Computed values

silver gallium oxide (AgGaO2) (I-42d)
functional: GGA-PBEsol
electronic density of states near the Fermi level (within about 0.2 eV): 0.269 states/eV per atom

CaAuP (Amm2)
functional: HSE
mean atomic volume: 21 Å³/atom
measured: CaAuP (P63/mmc): volume 20.47 Å³/atom (diffraction)